CaZnO₂ (Cmcm) was studied in TASK, where its computed minimum vertical band gap equals 3.858 eV.

BaSe2S (P-421m) (-3% uniaxial strain along [100], other dimensions held) was studied in HISS, where its computed minimum vertical band gap equals 2.383 eV.

Cd₅STe₄ (Imm2) was studied in DSH, where its computed minimum vertical band gap equals 1.623 eV.

Within HSE06@PBE, SbAsO₄ (I4₁/a) is found to have a computed minimum vertical band gap of 3.471 eV.

Within HSE03, Ga₂TeSe (R3m) ((0001) plane strained biaxially by +3%) is found to have a computed minimum vertical band gap of 0.711 eV. Experimentally, GaTe0.5Se0.5 (alloy, monoclinic, C2/m) has a band gap of 1.8 eV (nanostructure, photoluminescence).

LiLa2NbO6 (P21/c) (-0.5% biaxial strain in the (001) plane) was studied in mTASK, where its computed minimum vertical band gap equals 4.763 eV.

Within HSE06, ScAlN₂ (P4/nmm) (external pressure of 1.5 GPa) is found to have a computed minimum vertical band gap of 1.276 eV.

Within HSE06, Na₂CaGeCl₆ (R3) is found to have a computed minimum vertical band gap of 5.069 eV.

Al₂BP₃ (P3m1) (-1.5% biaxial strain parallel to (0001), zero out-of-plane strain) was studied in DD-PBE0, where its computed minimum vertical band gap equals 2.055 eV.

Li₇TaO₆ (R3) (-1.2% strain applied along the [0001] axis) was studied in r2SCAN50+SOC, where its computed minimum vertical band gap equals 9.736 eV.

Ba3Al3Ge2SbO14 (P321) (on the lattice of Ba3Ga3Ge2SbO14) was studied in DD-r2SCANH+SOC, where its computed minimum vertical band gap equals 7.095 eV.

HfSnGe2O8 (Pmmm) was studied in vdW-DF3-opt1, where its computed minimum vertical band gap equals 1.342 eV.

Within PBEsol, Ti₂GeO₆ (P3̄1m) is found to have a computed minimum vertical band gap of 2.018 eV.

Within DD-PBE0, NbS2Br2 (P-1) is found to have a computed minimum vertical band gap of 2.757 eV.

RbAgPtF₆ (P312) was studied in rev-vdW-DF2, where its computed minimum vertical band gap equals 2.169 eV.

CsGaH₄ (F4̄3m) was studied in r2SCAN+D4, where its computed minimum vertical band gap equals 5.142 eV.